Computed values

- PdRhO₂ delafossite: OFR2 mean atomic volume 11.9 A^3/atom
- MoTaSi₂ (Pmm2): PBEsol frequency of the lowest Γ-point optical mode (negative values denote imaginary frequencies) 113.0 cm^-1
- Ta2Nb3Mn (R-3m): MACE-MPA-0 (machine-learned potential) enthalpy of formation 0.09 eV atom⁻¹
- LuPO₄ (P4/nbm): PBEsol (remark: without LO-TO splitting) highest-frequency Γ mode without LO–TO splitting 980 cm^-1; vs experimental value: LuPO4 (I41/amd): highest zone-centre phonon = 1069 cm⁻¹ (single crystal, polarized micro-Raman at room temperature)
- PtMo₂B₂ (Immm): LDA electronic density of states near the Fermi level (within about 0.2 eV) 0.434 states/eV per atom
- Y₂C (Cmcm): HISS calculated Eg 0.00 eV; vs experimental value: Y2C (R-3m): band gap = 0 eV (metallic, no gap)
- AuLaO₂ (P6₃/mmc): PBEsol+U mean atomic volume 19.1 A^3/atom
- AlB₃P₃As (Pm): r2SCAN+rVV10 (remark: doubtful: it includes the strain energy of another functional's geometry) enthalpy of formation -0.22 eV atom⁻¹
- MgHgBeTe₃ (Imm2): PBEsol enthalpy of formation -0.38 eV atom⁻¹
- TiTlAuAg₂S₄ (P-42m): LDA (remark: doubtful: it includes the strain energy of another functional's geometry) enthalpy of formation -0.52 eV atom⁻¹
- Zr2In (P63/mmc): HSE06 (remark: without LO-TO splitting) highest-frequency Γ mode without LO–TO splitting 213 cm^-1
- HfSiC₂ (P3m1), under uniaxial strain of -1% in the [0001] direction: PBEsol strain energy per atom 0.625 meV/atom, axial stress under uniaxial loading (tensile positive) -1.381 GPa
- PdSr₃Ba₂ (Immm), (001) in-plane biaxial strain of -0.8%: r2SCAN+SOC electronic density of states near the Fermi level (within about 0.2 eV) 0.883 states/eV per atom, strain energy per atom 0.602 meV/atom, avg. in-plane stress (+ = tension) -0.255 GPa
- 3C-SiC (F-43m), +2.25% shear strain between [110] and [001]: HSE06 calculated Eg 2.24 eV; vs experimental value: unstrained SiC (3C, zincblende, F-43m): band gap = 2.4 eV (298 K)
- PtSeTe (C2/m), +0.75% [010]/[001] shear strain: rVV10 electronic density of states near the Fermi level (within about 0.2 eV) 0.393 states/eV per atom, strain energy per atom 0.190 meV/atom, shear stress σs 0.337 GPa
- Fe₂LaGe₂ (I4/mmm): HSE06 mean atomic volume 17.0 A^3/atom
- cubic perovskite FeBaO₃, (111) in-plane biaxial strain of -1.2%: LDA electronic density of states near the Fermi level (within about 0.2 eV) 0.248 states/eV per atom, spin polarisation of the electronic states near the Fermi level -30.00 %, largest atomic spin magnetic moment 2.652 Bohr magnetons, strain energy per atom 4.600 meV/atom, avg. in-plane stress (+ = tension) -5.088 GPa
- AgLiB₂O₄ (I-4): AFQMC cohesion energy 5.459 eV atom⁻¹
- ThZnN₂ (Pmmn): PBEsol hole eff. mass (directional harmonic avg.) 1.485 m0, modulus of rigidity (Hill average) 47.54 GPa, polycrystalline Young's modulus (Hill) 124.5 GPa, highest Γ-point phonon frequency of the simulation cell 589.3 cm^-1, νH 0.310, longitudinal acoustic velocity (polycrystalline average) 4.389 km/s
- GaBAsSb (Pmm2): PET-OMAD-S (machine-learned potential) (remark: without LO-TO splitting) highest-frequency Γ mode without LO–TO splitting 560 cm^-1
- CuF₃ (R-3c): HSE06 (remark: doubtful) mean atomic volume 13.0 A^3/atom
- InAsO₄ (I4₁/a): GW (G0W0@HSE06) calculated Eg 4.30 eV
- ZnPdPtZr (Imm2): PET-OMat-S (machine-learned potential) enthalpy of formation -0.78 eV atom⁻¹
- VTiZrS₆ (P3m1), keeping the ZrTiSnS₆ lattice: PBEsol+DMFT largest screened d-shell local moment in the paramagnetic phase 1.067 Bohr magnetons, max. instantaneous d moment 1.939 Bohr magnetons, mass enhancement m*/m 1.999